crystal & symmetry & case & experiment & theory & remark & result \\
\hline
Zn2GaSi & Fm-3m & - & - & LDA & doubtful: the k-mesh, or the interpolation on it, may be too coarse & N(E) within ~0.2 eV of E$_{F}$ 0.415 states/eV per atom; mean carrier speed at the Fermi energy 10.63 10⁵ m/s \\
wurtzite GaP & P63mc & - & GaP (P63mc): a = 3.842, c = 6.335 Å (nanostructure, synchrotron X-ray diffraction); GaP (zinc blende, F-43m): density 4.138 g/cm³ & GGA-PBE & - & unit-cell edge length a 3.880 angstrom; unit-cell edge length c 6.393 angstrom; calculated density 4.012 g/cm^3; mean NN distance 2.381 angstrom; minimum first-shell distance around Ga 2.381 angstrom; d$_{max}$ from Ga to its first coordination shell 2.391 angstrom \\
h-WO$_{3}$ & P6/mmm & +1% uniaxial strain parallel to [1-100] & unstrained WO3 (P21/c): density 7.16 g/cm³ (crystalline, approximate); unstrained WO3 (P6/mmm): a = 7.298, c = 3.899 Å (diffraction) & GGA-PBEsol & - & unit-cell edge length a 7.459 angstrom; unit-cell edge length c 3.807 angstrom; calculated density 6.335 g/cm^3; mean NN distance 1.908 angstrom; minimum first-shell distance around O 1.903 angstrom; d$_{max}$ from O to its first coordination shell 1.918 angstrom \\
rutile GeO$_{2}$ & P4$_{2}$/mnm & - & volume 9.21 Å³/atom (diffraction) & GGA-PBE & - & volume 9.8 Å^3/atom \\
InPO4 & P3121 & - & - & HSE06@PBE & - & calculated smallest direct gap 5.106 eV \\
Ag3AsO4 & P-43n & on the lattice of Ag3PO4 & - & GGA-PBEsol & without LO-TO splitting & highest phonon wavenumber at q = 0 (without LO–TO splitting) 756 cm-1 \\
GdPtHgMg intermetallic & F-43m & - & - & GGA-PBE & - & unit-cell edge length a 7.000 angstrom; calculated density 11.18 g/cm^3; mean NN distance 3.031 angstrom; minimum first-shell distance around Gd 3.031 angstrom; d$_{max}$ from Gd to its first coordination shell 3.031 angstrom \\
ZB InAs & - & +1% (110) biaxial strain & - & GFN1-xTB (tight binding) & - & strain-induced change in total energy 1.220 meV/atom; mean biaxial stress (tension positive) 0.708 GPa \\
Ca$_{3}$NP & Pm-3m & - & volume 21.16 Å³/atom (diffraction) & SevenNet-0 (machine-learned potential) & - & volume 20.9 Å^3/atom \\
ordered Hf$_{0.25}$Zr$_{0.5}$Ti$_{0.25}$N & C2 & - & - & r²SCAN & doubtful: it includes the strain energy of another functional's geometry & total energy minus that of the Pmm2 configuration in which 62% of pairs are unlike -8.353 meV/atom \\
LaKO$_{2}$ (lanthanum potassium oxide) & P6$_{3}$/mmc & - & LaKO2 (R-3m): volume 18.49 Å³/atom (diffraction) & GGA-PBEsol & - & volume 21.7 Å^3/atom \\
SrPbHfTiO6 & Pmm2 & -3.6% uniaxial strain along [100] & - & LDA & - & calculated electronic band gap 2.20 eV \\
Bi3TiAl2O9 & P4/mmm & at 12 GPa & - & GGA-PBE & - & calculated electronic band gap 0.00 eV \\
InBiSb$_{4}$Se$_{6}$Te$_{3}$ & - & 2D sheet & - & r2SCAN+D4 & - & calculated electronic band gap 0.81 eV \\
ScLuO$_{3}$ (scandium lutetium oxide) & R-3c & in the unit cell of YLuO$_{3}$ & - & GGA-PBEsol & - & electron effective mass m* 0.60 m₀ \\
hexagonal WC & P-6m2 & on the lattice of WN & - & GGA-PBE & without LO-TO splitting & highest phonon wavenumber at q = 0 (without LO–TO splitting) 607 cm-1 \\
RbKTiCl$_{6}$ (rubidium potassium titanium chloride) & F-43m & under uniaxial strain of +1% in the [001] direction, other dimensions fixed & - & GGA-PBEsol & - & mean NN distance 2.588 angstrom; minimum first-shell distance around Ti 2.335 angstrom; d$_{max}$ from Ti to its first coordination shell 2.339 angstrom \\
Bi$_{2}$S$_{3}$ (bismuth sulfide) & - & 2D sheet, +3.6% in-plane biaxial strain & - & rSCAN & - & VBM depth below vacuum 6.80 eV \\
spinel CdCr$_{2}$S$_{4}$ & - & - & a = 10.21 Å (spinel), density 4.26 g/cm³ (spinel, X-ray) & GGA-PBE & - & unit-cell edge length a 10.31 angstrom; calculated density 4.177 g/cm^3; mean NN distance 2.437 angstrom; minimum first-shell distance around Cr 2.424 angstrom; d$_{max}$ from Cr to its first coordination shell 2.424 angstrom \\
CoPd$_{2}$NiGe$_{4}$ (cobalt palladium nickel germanide) & Pm & under uniaxial strain of +1.5% in the [001] direction, other dimensions fixed & - & LDA & - & N(E) within ~0.2 eV of E$_{F}$ 0.321 states/eV per atom; strain-induced change in total energy 2.183 meV/atom; uniaxial stress (tension positive) 3.184 GPa \\
Zr2S3Se & - & sheet & - & r²SCAN & - & electron affinity (EA) 5.25 eV \\
zinc blende BeS & F-43m & +0.75% uniaxial strain parallel to [001] & - & GGA-PBEsol & - & strain-induced change in total energy 0.293 meV/atom; uniaxial stress (tension positive) 0.924 GPa \\
Li4ZnCd3As4 & P-43m & at 2 GPa & - & PBE+D3 & - & volume 18.9 Å^3/atom \\
Hf$_{2}$SnS$_{3}$Se$_{3}$ & - & 2D sheet, +1.5% in-plane biaxial strain & - & r²SCAN & - & mean NN distance 2.604 angstrom; vertical height h between the lowest and highest atoms 3.248 angstrom; minimum first-shell distance around Hf 2.540 angstrom; d$_{max}$ from Hf to its first coordination shell 2.693 angstrom \\
ordered Ba$_{0.25}$Sr$_{0.75}$ & Fm-3m & - & - & GGA-PBE & - & calculated electronic band gap 0.00 eV \\
cubic Cs$_{2}$SnBr$_{6}$ & - & - & - & GGA-PBEsol & - & isotropic shear modulus μ (Hill approximation) 6.14 GPa; VRH-averaged elastic modulus E 15.54 GPa; c$_{11}$ 16.89 GPa; c$_{12}$ 8.14 GPa; c$_{44}$ 7.71 GPa \\
Ga$_{4}$Al$_{2}$P$_{3}$Sb$_{3}$ & P-4m2 & -1.2% uniaxial strain parallel to [110] & - & SevenNet-0 (machine-learned potential) & - & strain-induced change in total energy 0.492 meV/atom; uniaxial stress (tension positive) -0.514 GPa \\
Fe$_{4}$N (iron nitride) & Pm-3m & +0.5% uniaxial strain parallel to [001] & unstrained Fe4N (P-43m): volume 10.89 Å³/atom (diffraction) & rSCAN & doubtful & volume 10.9 Å^3/atom \\
HfVOs$_{4}$ intermetallic & P6$_{3}$/mmc & - & - & GGA-PBE & - & unit-cell edge length a 5.146 angstrom; unit-cell edge length c 16.88 angstrom \\
SrAg$_{4}$PSb & R3m & -3% (0001) biaxial strain & - & PET-OMat-S (machine-learned potential) & - & volume 21.3 Å^3/atom \\
ScTiInC (scandium titanium indium carbide) & P-6m2 & [0001]–[11-20] shear strain: +5.4% & - & GGA-PBEsol & - & mean NN distance 2.370 angstrom; minimum first-shell distance around Ti 2.105 angstrom; d$_{max}$ from Ti to its first coordination shell 2.116 angstrom \\
Pd2Au3Ag & C2/m & +1% biaxial strain in the (001) plane & - & SevenNet-l3i5 (machine-learned potential) & - & strain-induced change in total energy 1.674 meV/atom; mean biaxial stress (tension positive) 1.535 GPa \\